Computed values

GGA-PBEsol predicts that Ge (germanium) (space group P43212, no. 96) has a volume per atom of 20.7 Å³/atom. In experiments on it, the volume is 20.45 Å³/atom (diffraction).
LDA gives LaAg (space group Pm-3m, no. 221) a ΔE_f of -0.22 eV/atom.
GGA-PBE gives HfTi3Si4 (space group Pmc21, no. 26) a density of states within about 0.4 eV of the Fermi energy of 0.405 states/eV per atom and a relative energy vs. P21/m ordering of 3.266 meV/atom.
GFN1-xTB (tight binding) gives Ga2AlAs3 (space group P3m1, no. 156) ((10-10) in-plane biaxial strain of -0.8%) (remark: without LO-TO splitting) a highest-frequency Γ mode without LO–TO splitting of 335 1/cm.
CHGNet 0.3.0 (machine-learned potential) gives zinc-blende ZnS (space group F-43m, no. 216) (+1% (001) biaxial strain, out-of-plane dimension fixed) (remark: without LO-TO splitting) a highest-frequency Γ mode without LO–TO splitting of 241 1/cm. Measurements on unstrained ZnS (F-43m) find a highest zone-centre phonon of 276.9 cm⁻¹ (inelastic neutron scattering at room temperature).
revPBE gives LuTiSi (space group P4/nmm, no. 129) a calculated band gap E_g of 0.00 eV.
r²SCAN gives a two-dimensional (2D) nanosheet of WSeTe (uniaxial ε = +2.25% along the shortest lattice translation) (remark: without LO-TO splitting) a highest-frequency Γ mode without LO–TO splitting of 279 1/cm.
PBE+D3(BJ) gives MgCdZnTe3 (space group P3m1, no. 156) an average electron effective mass of 0.11 m_e.
SevenNet-0 (machine-learned potential) gives Ag3Br2I (space group P-6m2, no. 187) (remark: without LO-TO splitting) a highest-frequency Γ mode without LO–TO splitting of 121 1/cm.
GGA-PBE predicts that Mo4GaTe8 (space group F-43m, no. 216) ((001) in-plane biaxial strain of -1%) has a magnetic moment per atom of 0.07 Bohr magnetons per atom.
PBE+D3(BJ) predicts that a two-dimensional (2D) nanosheet of Sb2SSeI2 (in-plane ε_xx = ε_yy = +1.5%) has an average electron effective mass of 0.44 m_e.
SevenNet-l3i5 (machine-learned potential) predicts that Gd2SeTe (space group R-3m, no. 166) has a lowest optical-branch frequency at the BZ center (negative for an imaginary mode) of 77.67 1/cm.
HSE06@PBE gives SnZrO3 (space group Pm-3m, no. 221) a calculated band gap E_g of 2.71 eV.
GGA-PBE gives Al4GeSiS10 (space group Pmn21) (+0.8% biaxial strain in the (001) plane) a reciprocal of the direction-averaged inverse hole effective mass of 1.984 m_e, a strain-induced change in total energy of 0.680 meV/atom and an average in-plane stress (tensile positive) of 0.819 GPa.
GGA-PBEsol gives MoCSi (space group I4mm, no. 107) ((001) in-plane biaxial strain of +2%) (remark: doubtful) a strain-induced change in total energy of 10.12 meV/atom.
MACE-MPA-0 (machine-learned potential) gives LaYAl2O6 (space group R32, no. 155) ((0001) in-plane biaxial strain of -2.4%) a volume per atom of 10.4 Å³/atom.